First-principles data

MgBi2O6 in P42/mnm, (001) surface, 4.9 Å film by evGW0@r2SCAN -> calculated direct gap Eg,dir 4.224 eV; vs lab value: bulk MgBi2O6 (trirutile, P42/mnm): band gap = 1.66 eV (powder, UV-Vis diffuse reflectance)
tetragonal GaRb4I5(110) slab in I4, #79, 15.9 Å film by DFT-PBEsol -> calculated direct gap Eg,dir 3.031 eV
monoclinic ordered Ga0.4Al0.6P in C2, #5 by DFT (LDA) -> calculated direct gap Eg,dir 1.976 eV
LaVO4 in I41/a by DFT (LDA) -> calculated direct gap Eg,dir 3.233 eV
WMoS2Se2 in Pmc21, sheet, 1 layer by HSE12 -> calculated direct gap Eg,dir 2.233 eV; vs lab value: WMoS2Se2 (alloy, P63/mmc): optical gap = 1.74 eV (nanostructure, UV-Vis absorbance)
orthorhombic Hg2Cd2MgTe5(010) slab in Imm2, #44, 9.2 Å film by HISS -> calculated direct gap Eg,dir 2.107 eV
trigonal Ga3N2P(11-20) slab in P3m1, #156, 10.2 Å film by DFT-HSE06 -> calculated direct gap Eg,dir 0.983 eV
monoclinic MoWS3Se in Cm, #8, two-dimensional (2D) nanosheet, 1 layer by EV93 -> calculated direct gap Eg,dir 1.635 eV
ScSH in P-6m2, (11-20) surface, 3.5 Å film by DFT-HSE06 -> calculated direct gap Eg,dir 1.386 eV
MgCN2, (11-20) slab, about 8 Å thick by DFT-HSE06 -> calculated direct gap Eg,dir 4.533 eV
rhombohedral AlGa4P3As2(11-20) slab in R3m, #160, 5.9 Å film by DFT-r2SCAN -> calculated direct gap Eg,dir 0.797 eV
BaMgO2 in Pnma, (001) surface, 12.0 Å film by HISS+SOC -> calculated direct gap Eg,dir 4.936 eV
monoclinic ordered In0.4Al0.6P in C2, #5 by DFT-r2SCAN -> calculated direct gap Eg,dir 2.473 eV
HfTeH2 in R3m, (11-20) surface, 10.6 Å film by MS0 -> calculated direct gap Eg,dir 1.218 eV
tetragonal ordered MgSe0.5Te0.5(110) slab in P4/mmm, #123, 17.1 Å film by DFT-HSE06 -> calculated direct gap Eg,dir 1.736 eV
tetragonal ZnBe3O4 in I-42m, #121 by DFT-HSE06 -> calculated direct gap Eg,dir 6.374 eV
rhombohedral ordered Hg0.75Zn0.25Te in R3m, #160 by HISS -> calculated direct gap Eg,dir 0.562 eV
wurtzite-stannite ZnAg2GeS4(010) slab, 13.9 Å film by DFT-HSE06 -> calculated direct gap Eg,dir 2.143 eV; vs lab value: bulk ZnAg2GeS4 (tetragonal, I-42m): band gap = 2.5 eV
monoclinic ZrHfS2Se2 in C2/m, #12, two-dimensional (2D) nanosheet, 1 layer by HSE06+D3(BJ) -> calculated direct gap Eg,dir 1.589 eV, hole eff. mass (directional harmonic avg.) 0.228 m_e
BaSiTe3 in P-1 by DFT (LDA) -> calculated direct gap Eg,dir 1.263 eV
tetragonal ordered LaP0.5As0.5(110) slab in P4/mmm, #123, 9.1 Å film by DFT-HSE06 -> calculated direct gap Eg,dir 0.216 eV
trigonal GaRbSbH(11-20) slab in P3m1, #156, 6.5 Å film by DFT-PBEsol -> calculated direct gap Eg,dir 1.077 eV
triclinic ReWS4 in P-1, #2, two-dimensional (2D) nanosheet, 1 layer by HSE06+D3(BJ) -> calculated direct gap Eg,dir 0.807 eV
orthorhombic NbAgRb2Se4 in Fddd, #70 by optB88-vdW -> calculated direct gap Eg,dir 1.856 eV